Computed values

Compound; Space group; System; measured; Functional; Remark; Result
Ba2SrAl2As4; C2/m; -; -; r2SCAN and r2SCAN+rVV10; -; "ε_inf 8.79; lattice contribution to the static dielectric constant 7.89; optical refractive index 2.97; birefringence Δn 0.238; optical reflectivity at photon energies below E_g 0.246; electronic polarizability α_e 43.3 Å³ per formula unit"
Co4SnS8; F-43m; -; -; r2SCAN; -; "vibrational contribution to the free energy at 50 K 49 meV atom⁻¹; vibrational contribution to the free energy at 100 K 47 meV atom⁻¹; vibrational contribution to the free energy at 200 K 36 meV atom⁻¹; vibrational contribution to the free energy at 298 K 17 meV atom⁻¹; vibrational contribution to the free energy at 600 K -83 meV atom⁻¹; vibrational contribution to the free energy at 1000 K -274 meV atom⁻¹"
CuFeF6; R-3; at 300 K; -; r2SCAN+U; -; "lattice thermal conductivity along the a axis within a single 100 nm grain 6.5 W/mK; single-grain lattice thermal conductivity κ_l (b axis, 100 nm grain) 6.5 W/mK; lattice contribution to the thermal conductivity along c within one grain of size 100 nm 9.1 W/mK"
CaMn3Cl8; R-3m; at 300 K; -; r2SCAN+U+rVV10; -; "lattice thermal conductivity along the a axis within a single 100 nm grain 2.5 W/mK; single-grain lattice thermal conductivity κ_l (b axis, 100 nm grain) 2.5 W/mK; lattice contribution to the thermal conductivity along c within one grain of size 100 nm 0.61 W/mK"
cesium manganese chloride (CsMnCl3); R-3m, rhombohedral; -; -; r2SCAN+U+rVV10; without LO-TO splitting; maximum zone-center phonon frequency (no LO-TO splitting) 293 1/cm
C2H6SeSCl2; P2_1, monoclinic; -; -; r2SCAN+rVV10; without LO-TO splitting; maximum zone-center phonon frequency (no LO-TO splitting) 3165 1/cm
niobium dioxyfluoride (NbO2F); Cc, monoclinic; at 300 K; -; r2SCAN; -; "lattice thermal conductivity along the a axis within a single 100 nm grain 2.9 W/mK; single-grain lattice thermal conductivity κ_l (b axis, 100 nm grain) 2.9 W/mK; lattice contribution to the thermal conductivity along c within one grain of size 100 nm 3.6 W/mK"
ZrCuSiAs-type LaMnAsO; -; -; electronic permittivity 8 (tetragonal, ceramic, 294 K, spectroscopic ellipsometry); r2SCAN and HSE06; -; "ε_inf 7.80; lattice contribution to the static dielectric constant 11.8; optical refractive index 2.79; birefringence Δn 0.374; optical reflectivity at photon energies below E_g 0.223; electronic polarizability α_e 12.7 Å³ per formula unit"
ZrCu2P2; P-3m1, trigonal; -; -; r2SCAN + spin-orbit coupling; The undoped crystal's own electrons and holes change the coefficient by 10 μV/K or more up to 10²¹ per cm³ at 300 K, up to 10²¹ at 600 K and up to 10²¹ at 900 K, and the second set's often at heavier doping and lower temperature too. Those values, of which some even have their sign reversed, hang on the overlap, and on giving electrons and holes the same relaxation time. r2SCAN can close a real gap. HSE06 gives these bands no gap; "ratio of a-axis electrical conductivity to relaxation time at room temperature without doping 120 ×10¹⁸ per Ω m s; ratio of a-axis electrical conductivity to relaxation time at 600 K without doping 130 ×10¹⁸ per Ω m s; ratio of a-axis electrical conductivity to relaxation time at 900 K without doping 130 ×10¹⁸ per Ω m s; undoped conductivity σ along lattice vector c divided by scattering time τ at room temperature 200 ×10¹⁸ per Ω m s; undoped conductivity σ along lattice vector c divided by scattering time τ at 600 K 200 ×10¹⁸ per Ω m s; undoped conductivity σ along lattice vector c divided by scattering time τ at 900 K 200 ×10¹⁸ per Ω m s"
barium superoxide (Ba(O2)2); P2_1/c, monoclinic; -; -; r2SCAN; -; "vibrational contribution to the free energy at 50 K 53 meV atom⁻¹; vibrational contribution to the free energy at 100 K 49 meV atom⁻¹; vibrational contribution to the free energy at 200 K 30 meV atom⁻¹; vibrational contribution to the free energy at 298 K 1 meV atom⁻¹; vibrational contribution to the free energy at 600 K -125 meV atom⁻¹; vibrational contribution to the free energy at 1000 K -348 meV atom⁻¹"
tin disulfide (SnS2); R-3m, rhombohedral; electrons in the conduction band; -; HSE06 + spin-orbit coupling; -; "Seebeck coefficient at 900 K and a carrier concentration of 1e+18 cm⁻³ -670 μV K⁻¹; Seebeck coefficient at 900 K and a carrier concentration of 1e+19 cm⁻³ -472 μV K⁻¹; Seebeck coefficient at 900 K and a carrier concentration of 1e+20 cm⁻³ -275 μV K⁻¹; Seebeck coefficient at 900 K and a carrier concentration of 1e+21 cm⁻³ -100 μV K⁻¹"
CsNdS2; R-3m, rhombohedral; -; -; r2SCAN+rVV10; -; E_f -2.13 eV atom⁻¹
YZnAsO; R-3m; at 600 K; -; r2SCAN; -; "phonon frequency below which 50% of the heat is carried 53 1/cm; phonon frequency below which 90% of the heat is carried 131 1/cm"
InGaVF6; P312, trigonal; -; -; r2SCAN+U; -; "pressure dependence ∂ν_i/∂P of the highest-frequency vibration 4.6 cm-1/GPa; mode Grüneisen parameter of the highest-frequency phonon 0.33; minimum mode Grüneisen parameter γ_min (ω ≥ 50 cm-1) -1.0; K 37 GPa"
KCrV2O7; P2/c, monoclinic; at 300 K; -; r2SCAN+U; -; "median heat-carrier MFP 19 nm; κ-weighted median phonon speed 3.0 km/s; median lifetime of heat-carrying phonons 5.7 ps"
silver aluminum selenide (AgAlSe2); P-4m2, tetragonal; -; -; r2SCAN+rVV10; -; "root-mean-square displacement of Ag along one axis at 298 K 0.197 Å; root-mean-square displacement of Al along one axis at 298 K 0.121 Å; root-mean-square displacement of Se along one axis at 298 K 0.131 Å"